Simulation summary

## Ba2PtAu in Amm2
DFT (r2SCAN) results
remark: doubtful: two programs disagree under PBEsol
b-axis length: 4.432 Å
longest Pt–neighbour distance in the first coordination sphere: 3.402 Å

## CaV2O6 in C2/m, -0.5% uniaxial strain along [001]
DFT (r2SCAN) results
b-axis length: 3.640 Å
c-axis lattice parameter: 7.098 Å
ρ$_{calc}$: 3.100 g/cm³
average nearest-neighbor distance ⟨d$_{NN}$⟩: 1.774 Å
shortest O–neighbor distance in the first coordination shell: 1.621 Å
longest O–neighbour distance in the first coordination sphere: 1.983 Å
observed: CaV2O6 (C2/m): a = 10.063, b = 3.674, c = 7.04 Å (powder, synchrotron X-ray diffraction, on the paper's own axes)

## divanadium pentoxide in P$\bar{1}$, no. 2, at a pressure of 6 GPa
DFT (r2SCAN) results
b-axis length: 6.032 Å
c-axis lattice parameter: 7.041 Å
ρ$_{calc}$: 3.727 g/cm³
average nearest-neighbor distance ⟨d$_{NN}$⟩: 1.683 Å
shortest O–neighbor distance in the first coordination shell: 1.582 Å
longest O–neighbour distance in the first coordination sphere: 2.017 Å
observed: V2O5 (Pmmn) at ambient pressure: density = 3.357 g/cm³

## Au3In in Pmmn
DFT (r2SCAN) results
b-axis length: 6.021 Å
ρ$_{calc}$: 15.92 g/cm³
average nearest-neighbor distance ⟨d$_{NN}$⟩: 2.912 Å
shortest Au–neighbor distance in the first coordination shell: 2.910 Å
longest Au–neighbour distance in the first coordination sphere: 3.035 Å
observed: a = 4.746, b = 5.864, c = 5.168 Å (diffraction, on the paper's own axes)

## epsilon-bismuth sesquioxide
DFT (r2SCAN) results
b-axis length: 12.69 Å
c-axis lattice parameter: 5.603 Å
ρ$_{calc}$: 8.507 g/cm³
average nearest-neighbor distance ⟨d$_{NN}$⟩: 2.111 Å
shortest Bi–neighbor distance in the first coordination shell: 2.093 Å
longest Bi–neighbour distance in the first coordination sphere: 2.565 Å
observed: a = 4.955, b = 12.73, c = 5.585 Å (293 K, diffraction, on the paper's own axes); Bi2O3 (bismite, P21/c): density = 9.37 g/cm³

## Cu$_3$In$_2$ in C2/m, no. 12
DFT (PBEsol) results
b-axis length: 4.275 Å
average of the 12 shortest interatomic distances from the In site: 2.878 Å

## Pb$_2$HgSeS$_2$ in C2/c, no. 15
DFT (PBEsol) results
remark: doubtful
b-axis length: 12.55 Å

## CuSiSO$_2$ in Pmc2$_1$, no. 26
rVV10 results
remark: doubtful
b-axis length: 6.233 Å
c-axis lattice parameter: 8.033 Å

## Zn$_3$Al in C2/m, no. 12, biaxially strained by -1% in the (010) plane
DFT (r2SCAN) results
remark: doubtful: the k-mesh, or the interpolation on it, may be too coarse
b-axis length: 2.957 Å
ρ$_{calc}$: 6.250 g/cm³
longest Zn–neighbour distance in the first coordination sphere: 2.957 Å
strain component in the direction normal to (010): 1.397 %

## tellurium disulfide in C2, no. 5
r2SCAN+D3(BJ) results
remark: doubtful: two programs disagree under rVV10
b-axis length: 4.192 Å
average distance d$_{avg}$ from Te to the 2 nearest atoms: 2.460 Å

## N$_2$Te$_3$O in Cc, no. 9
r2SCAN+D3(BJ) results
remark: doubtful: two programs disagree under rVV10
b-axis length: 9.196 Å

## SO2 in P212121
HSE06+D3 results
b-axis length: 5.944 Å
ρ$_{calc}$: 1.882 g/cm³
average nearest-neighbor distance ⟨d$_{NN}$⟩: 1.422 Å
shortest S–neighbor distance in the first coordination shell: 1.421 Å
longest S–neighbour distance in the first coordination sphere: 1.424 Å
observed: SO2 (phase not stated): density = 1.928 g/cm³ (82 K)